Calculated properties

At the HLE17 level, Hf3S5Se (space group Cm) (+1.5% shear strain between [010] and [100]) (remark: doubtful) shows a CBM effective mass of 0.69 m_0.
According to PET-OMat-S (machine-learned potential), HgAg<sub>2</sub>GeSeTe<sub>3</sub> (space group #1) (remark: doubtful: a label or description may not fit the structure that was computed) has an E − E(Cm order, 50% unlike pairs) of 0.048 meV/atom.
According to WC, Ba<sub>3</sub>SiF<sub>2</sub> (space group #71) has a density of states within about 0.2 eV of the Fermi energy of 0.300 states/eV per atom.
According to MS0, SnAg<sub>6</sub> (space group #166) (remark: doubtful: it includes the strain energy of another functional's geometry) has a heat of formation of -0.01 eV/atom.
According to vdW-DF-C09, Co<sub>2</sub>Ni<sub>3</sub>Mo (space group #187) has a density of states within about 0.2 eV of the Fermi energy of 1.116 states/eV per atom, a spin polarization near E<sub>F</sub> of -48.14 % and a largest atomic spin magnetic moment of 1.590 μB.
At the PET-OMat-S (machine-learned potential) level, RhCo<sub>4</sub> (space group #87) shows a volume per atom of 11.7 A^3/atom.
According to r²SCAN, GeO2 (space group P21/c) has a volume per atom of 14.1 A^3/atom. When GeO2 (P42/mnm) is measured, the volume is 9.22 Å³/atom (diffraction).
At the PET-OMAD-S (machine-learned potential) level, Cd<sub>5</sub>Hg<sub>2</sub>S<sub>4</sub>Se<sub>3</sub> (space group #160) shows a heat of formation of -0.48 eV/atom.